Computed values

We ran DFT-r2SCAN on monoclinic sodium copper iron oxide (Na2CuFe3O8) (C2/m) and found that its calculated band gap is 0.5 eV.

Experimentally, CoF3 (R-3c) has a volume of 12.09 Å³/atom (diffraction). When orthorhombic CoF3 (cobalt(III) fluoride) (Ibam) is calculated with r²SCANh, the volume per atom is 13 Å³ per atom.

Experiment gives CaZn2P2 (P-3m1) a volume of 19.31 Å³/atom (diffraction). We ran LAK on trigonal calcium zinc phosphide (CaZn2P2) (P-3m1) and found that its volume per atom is 20 Å³ per atom.

We ran DFT-r2SCAN on tetragonal CaBiO2Br (I4mm) and found that its formation energy is -2.1 eV atom⁻¹.

When rhombohedral NaNiF3 (sodium nickel fluoride) (R3c) is calculated with r²SCAN+U, the formation energy is -2.6 eV atom⁻¹.

We ran derived from a Pourbaix diagram (r²SCAN+rVV10, with tabulated energies of ions and oxides) on 2H-barium manganite (P6_3/mmc) and found that its maximum Pourbaix decomposition energy per Mn atom at pH 14 from 0.6 to 1.5 V is 0.65 eV.

Measurements on PbVO3 (P4mm) find a volume of 13.49 Å³/atom (293 K, diffraction). When tetragonal perovskite PbVO3 is calculated with r²SCAN+U+rVV10, the volume per atom is 13 Å³ per atom.

We ran DFT-r2SCAN on tetragonal LuB2C2 (I4/mcm) and found that its density is 7.54 g/cm3, its energy relative to competing phases is 47 meV per atom, its cohesion energy is 6.85 eV atom⁻¹ and its Fermi-level density of states is 0.17 per eV per atom.

When rhombohedral Ti-Ni compound Ti6Ni7 (R-3m) is calculated with DFT-r2SCAN, the volume per atom is 13 Å³ per atom.

We ran r²SCAN+D4 on (C4H8O4)Cl2 (P-1) and found that its volume per atom is 11 Å³ per atom.

When Li8Sb2O8(O2) (P-1) (compare: mixture) is calculated with BEEF-vdW, the DFT formation energy E_form (BEEF-vdW) is -1.761 eV atom⁻¹, the BEEF-vdW ensemble standard deviation of the formation energy is 0.206 eV atom⁻¹, the spread in the energy relative to the mixture of competing phases is 12 meV per atom and the fraction of the ensemble in which it is lower in energy than the mixture of competing phases is 0.0 %.

We ran DFT-r2SCAN on orthorhombic CaCN2 (calcium cyanamide) (Pnnm) and found that its net magnetization is 0.0 Bohr magnetons per atom.

When VMnNi6 (P4/mmm) is calculated with r²SCAN+rVV10, the energy by which FM order is favored over the best competing order is 86 meV per magnetic atom.

When cubic Mg-Cu compound MgCu (Pm-3m) is calculated with r²SCAN+rVV10, the volume per atom is 15 Å³ per atom.

When hexagonal Sr-Cu-In compound SrCu2In3 (P6/mmm) is calculated with DFT-r2SCAN, the net magnetization is 0.0 Bohr magnetons per atom.

When LiVF3 (R32) is calculated with DFT-r2SCAN, the calculated band gap is 3.0 eV.

When rhombohedral LiNbCl6 (lithium hexachloroniobate) (R3) is calculated with DFT-HSE06, the calculated direct gap Eg^dir is 3.34 eV.

We ran DFT-HSE06 on tetragonal Na2SrAsH (P4/mbm) and found that its calculated direct gap Eg^dir is 1.05 eV, its density is 3.20 g/cm3 and its energy relative to competing phases is 33 meV per atom.

We ran r²SCAN+rVV10 on trigonal GdSiCl (P-3m1) and found that its net magnetization is 0.0 Bohr magnetons per atom.

We ran DFT-r2SCAN on K2Ca3Ge8 (P1) and found that its volume per atom is 29 Å³ per atom.

We ran DFT-r2SCAN on hexagonal barium iron titanium oxide (Ba3Fe2TiO9) (P6_3mc) and found that its volume per atom is 13 Å³ per atom.

Experiment gives Ba2PI (R-3m) a density of 4.48 g/cm³ (anti-α-NaFeO2 type). We ran DFT-PBE on Ba2PI (R-3m) and found that its density is 4.38 g/cm3, its energy relative to competing phases is -83 meV per atom and its cohesion energy is 3.62 eV atom⁻¹.

We ran DFT-r2SCAN on tetragonal vanadium chromium germanide (VCr2Ge) (P4_2/mmc) and found that its calculated band gap is 0.0 eV.

We ran DFT-r2SCAN on Co2Ni2H (P-3m1) and found that its net magnetization is 1.0 Bohr magnetons per atom.